First-principles data

DFT (PBEsol) gives orthorhombic TaBa2ScO6 (space group Amm2) an E_form of -3.27 eV atom⁻¹.

PET-OMat-S (machine-learned potential) gives trigonal Nb2S3Se (space group P3m1) (remark: doubtful: it includes the strain energy of another functional's geometry) an E_form of -0.95 eV atom⁻¹.

DFT (PBE) gives tetragonal Al2CoRu (space group I4mm) (remark: doubtful: it includes the strain energy of another functional's geometry) an E_form of -0.61 eV atom⁻¹.

TPSS gives tetragonal Ta3SbO10 (space group P4mm) (remark: doubtful: it includes the strain energy of another functional's geometry) an E_form of -2.30 eV atom⁻¹.

DFT (PBE) gives orthorhombic Ti3VSi8 (space group Pmm2) (remark: doubtful: it includes the strain energy of another functional's geometry) an E_form of -0.48 eV atom⁻¹.

DFT (r2SCAN) gives hexagonal TaCo6GeSi (space group P-6) (remark: doubtful: it includes the strain energy of another functional's geometry) an E_form of 0.02 eV atom⁻¹.

RPBE predicts that hexagonal AgLaO2 (space group P-6m2) (remark: doubtful: it includes the strain energy of another functional's geometry) has an E_form of -1.84 eV atom⁻¹.

DFT (PBEsol) gives NbMoCo (space group Ima2) an E_form of -0.10 eV atom⁻¹.

DFT (PBE) gives orthorhombic Zr2TiS6 (space group Immm) an E_form of -1.14 eV atom⁻¹.

DFT (PBE) gives trigonal WNbS2Se2 (space group P3m1) (remark: doubtful: it includes the strain energy of another functional's geometry) an E_form of -0.80 eV atom⁻¹.

DFT (LDA) predicts that tetragonal CdCu2O4 (space group I41/a) has an E_form of -0.99 eV atom⁻¹.

PET-MAD-S 1.6 (machine-learned potential) gives orthorhombic Cd2SnF6 (space group Cmmm) an E_form of -2.44 eV atom⁻¹.

PBE+D3(BJ) gives hexagonal MoTiS4 (space group P-6m2) an E_form of -1.13 eV atom⁻¹.

DFT (PBEsol) predicts that cubic Cr4CuCoO8 (space group F-43m) (remark: not the ground state; doubtful) has an E_form of -1.66 eV atom⁻¹.

DFT (r2SCAN) gives orthorhombic TiZrPb2O6 (space group Amm2) (remark: doubtful: it includes the strain energy of another functional's geometry) an E_form of -2.66 eV atom⁻¹.

revPBE gives rhombohedral FeLi3F6 (space group R-3) (remark: doubtful: it includes the strain energy of another functional's geometry) an E_form of -2.69 eV atom⁻¹.

DFT (PBE) gives rhombohedral LiBTe2 (space group R3m) an E_form of 0.03 eV atom⁻¹.

DFT (PBE) predicts that tetragonal TiRuSr2O6 (space group P4/mmm) has an E_form of -2.49 eV atom⁻¹.

SevenNet-l3i5+D3(BJ) (machine-learned potential) gives ZrSiO4 (space group P2) an E_form of -2.93 eV atom⁻¹. Measurements on ZrSiO4 (zircon, I41/amd) find a formation enthalpy of -2033.4 kJ/mol.

DFT (LDA) predicts that tetragonal IrMnBaAs2 (space group I-4m2) (remark: doubtful: it relaxed to a cell whose proportions differ from the given one's by over 8%) has an E_form of -0.60 eV atom⁻¹.

DFT (PBEsol) predicts that ferruccite (NaBF4) has an E_form of -2.97 eV atom⁻¹. In experiments on it, the formation enthalpy is -3.187 eV/atom (298 K, Kubaschewski's thermochemical tables).

PW91 predicts that orthorhombic Co4Ir2TaW (space group Amm2) (remark: doubtful: it includes the strain energy of another functional's geometry) has an E_form of -0.27 eV atom⁻¹.

DFT (PBE) gives orthorhombic Zr2ScKO6 (space group Pmm2) an E_form of -3.05 eV atom⁻¹.

DFT (PBE) gives rhombohedral Al5NP2As2 (space group R3m) an E_form of -0.49 eV atom⁻¹.

DFT (PBE) predicts that tetragonal SnRuSr2O6 (space group I4/m) (remark: doubtful: it includes the strain energy of another functional's geometry) has an E_form of -1.93 eV atom⁻¹.

DFT (LDA) predicts that CuPt-ordered In2AsSb (remark: doubtful: it includes the strain energy of another functional's geometry) has an E_form of -0.09 eV atom⁻¹.

DFT (PBE) predicts that PbZnSSe (space group Pmm2) has an E_form of -0.44 eV atom⁻¹.

DFT (PBE) predicts that orthorhombic Sn2Ni2Cu3Ag (space group Amm2) has an E_form of -0.01 eV atom⁻¹.

DFT (PBE) gives tetragonal Co6NbTa (space group P4/mmm) (remark: doubtful: it includes the strain energy of another functional's geometry) an E_form of -0.19 eV atom⁻¹.

SevenNet-l3i5+D3(BJ) (machine-learned potential) gives trigonal Zn2HgCd5Se8 (space group P3m1) an E_form of -0.51 eV atom⁻¹.

DFT (PBEsol) predicts that trigonal CuMgSrAs2 (space group P3m1) has an E_form of -0.62 eV atom⁻¹.

DFT (PBEsol) gives orthorhombic NbScBa2O6 (space group Pmm2) an E_form of -3.22 eV atom⁻¹.